formula, symmetry, experiment, functional, remark, ΔEf [eV atom⁻¹]
TiV2Sb, Ama2, -, PET-OMat-S (machine-learned potential), -, -0.25
orthorhombic Zr₃Mo, Cmmm, -, HSE, doubtful: it includes the strain energy of another functional's geometry, 0.10
cubic NiCu₄Sn, F4̄3m, -, r²SCAN, -, 0.12
orthorhombic LuTi₂Al₂Ga₂, Imm2, -, GGA-PBEsol, -, -0.49
orthorhombic BaSrCdF₆, Imm2, -, LDA, doubtful: it includes the strain energy of another functional's geometry, -3.48
zinc-blende gallium nitride, -, GaN (P63mc): formation enthalpy = -130 kJ/mol (a quantity whose measured values have been debated), PET-OMat-S (machine-learned potential), -, -0.52
hexagonal V₄ZnSnC₂, P6̄m2, -, GGA-PBEsol, -, -0.41
BaYZnAg3, Cc, -, PET-OMat-S (machine-learned potential), -, -0.24
cubic MnRuPtAl, F4̄3m, -, PET-OMat-S (machine-learned potential), -, -0.56
β-copper(I) tetraiodomercurate(II), I4̄2m, -, BEEF-vdW, -, -0.39
orthorhombic Ti₂TaPd₃Ge₃, Amm2, -, r²SCAN+SOC, -, -0.60
tetragonal MoIr₂Cu, P4/mmm, -, PET-OMat-S (machine-learned potential), -, -0.12